Simulation summary

Crystal & Symmetry & Case & lab value & Method & Remark & Result \\
\hline
CaTiF$_{5}$ & C2/c & - & - & r2SCAN+U+rVV10 & - & shear modulus 29 GPa; Young's modulus 78 GPa \\
SrNiSi(110) surface & P2$_{1}$3 & slab: large & - & r2SCAN & - & adsorption energy of H by r2SCAN -0.82 eV; adsorption energy of N by r2SCAN -0.71 eV; adsorption energy of H less that of N by r2SCAN -0.11 eV \\
anatase TiO2 & I41/amd & - & density = 3.84 g/cm³ (anatase, theoretical density), cohesive energy = 6.5625 eV per atom (anatase, 0 K) & r2SCAN+rVV10 & - & density 3.91 g/cm³; cohesive energy 6.91 eV/atom \\
LiVO(P$_{2}$O$_{7}$) & P2$_{1}$/c & - & - & r2SCAN & - & volume 13 Å³ per atom \\
MgBeSe2 & I-42d & - & - & HSE06 & - & complexity factor of the holes in HSE06 1.0; hole mass in HSE06, in the lightest direction 0.76 mₑ; hole mass in HSE06, in the heaviest direction 0.92 mₑ; least vertical distance from the holes' band to the next, near its edge, in HSE06 0.03 eV; assured complexity factor of the holes in HSE06 1.0; assured density-of-states mass of the holes in HSE06 0.84 mₑ \\
BaNd2PdO5 & P4/mbm & - & - & G0W0 from r2SCAN & 4f levels left out & least direct gap by G0W0 from r2SCAN 4.32 eV; excess of the least direct gap over the band gap by G0W0 from r2SCAN 0.09 eV \\
Hf$_{3}$GeSi$_{5}$ & F222 & - & - & r2SCAN & - & formation energy -0.5 eV per atom \\
BaSc$_{2}$Hf$_{2}$N$_{5}$(0001) surface & R-3m & - & - & r2SCAN & - & work function 2.8 eV \\
HfTi$_{2}$N$_{3}$ & C2/m & pair: Hf Ti & - & PET-MAD, in a cluster expansion on structures that the potential relaxed and DFT didn't & - & share of antisites at 1000 K by a learned potential's cluster expansion 66.7 %; ordering energy by a learned potential's cluster expansion 1 meV per atom \\
Zn$_{5}$In$_{4}$Ga$_{4}$S$_{17}$ & I-4 & - & - & r2SCAN+rVV10 & - & shear modulus 26 GPa; Young's modulus 67 GPa \\
La2RuIr3 & P-3m1 & (10-11) surface & - & r2SCAN+rVV10 & - & work function 2.9 eV \\
NaCa$_{14}$Ru(O$_{2}$)$_{16}$ & I4/mmm & - & - & r2SCAN & - & largest atomic moment 3.32 μB; magnetisation 0.10 T \\
In$_{2}$(CN$_{2}$)$_{3}$ & P-31m & - & - & r2SCAN & - & bulk modulus 67 GPa \\
Cs3Bi2Cu3O6 & R-3m & (01-15) surface & - & r2SCAN & - & surface energy 0.1 J/m² \\
ScAlF$_{6}$ & R-3 & - & - & r2SCAN & - & magnetic moment 0.0 μB per atom \\
Ti$_{2}$Au$_{2}$BN & P-3m1 & - & - & r2SCAN & - & density 11.27 g/cm³; energy above competing phases 44 meV/atom; cohesive energy 5.52 eV/atom; states at Fermi level 0.35 per eV per atom \\
tristrontium silicate (Sr$_{3}$SiO$_{5}$) & P4/ncc & (211) surface plane & - & r2SCAN & - & surface energy 1.2 J/m² \\
MnIr$_{2}$(310) surface & Cmcm & - & - & r2SCAN & - & surface energy 2.3 J/m² \\
calcio-olivine (dicalcium silicate) & - & - & volume = 14.02 Å³/atom (diffraction) & HSE06 & - & volume 14 Å³ per atom \\
ordered Co$_{3}$Ge$_{0.5}$Si$_{0.5}$(10-10) surface & P-6m2 & - & - & RPBE & - & adsorption energy of O by RPBE 0.04 eV \\
Hg2(S2)(SO4) & P21/m & - & - & r2SCAN+rVV10 & - & shear modulus 20 GPa; Young's modulus 54 GPa \\
LiMgCdGaO4 & Pc & - & - & HSE06 & - & calculated band gap 3.8 eV \\
Na2NiAl10O17 & R-3m & interstitial He & - & r2SCAN & - & binding energy of one added He atom -0.37 eV; volume that one added He atom takes up -0.1 Å³; change of the cell's net moment with one He atom added 0.00 μB \\
Ta2O5 & C2/m & (110) surface & - & r2SCAN & - & ionization energy 6.8 eV \\
LiFeVO$_{4}$ & Imma & - & - & r2SCAN+U & - & shear modulus 49 GPa; Young's modulus 129 GPa \\
gamma-copper(I) bromide & - & - & volume = 23.09 Å³/atom (diffraction) & r2SCAN+rVV10 & - & volume 22 Å³ per atom \\
Li$_{4}$RuH$_{4}$F & P-1 & - & - & r2SCAN+rVV10 & - & largest atomic moment 0.44 μB; magnetisation 0.00 T; lead of parallel spins over the best other order -4.1 meV per magnetic atom \\
Zr$_{3}$Se$_{2}$ & I4/mmm & - & - & r2SCAN+rVV10 & - & formation energy -1.2 eV per atom \\
Li$_{5}$In$_{2}$SbTe$_{2}$Se$_{2}$S$_{4}$ & P2 & - & - & r2SCAN+rVV10 & - & shear modulus 14 GPa; Young's modulus 36 GPa \\
Tl$_{3}$InZr$_{2}$O$_{10}$ & P2$_{1}$/m & - & - & HSE06 & - & calculated least direct gap 1.98 eV; calculated band gap with spin-orbit coupling 1.73 eV \\
NaSn$_{2}$Sb$_{2}$ & R-3m & - & - & r2SCAN & - & magnetic moment 0.0 μB per atom \\
γ′-Fe$_{3}$PdN & - & - & - & r2SCAN & - & bulk modulus 206 GPa \\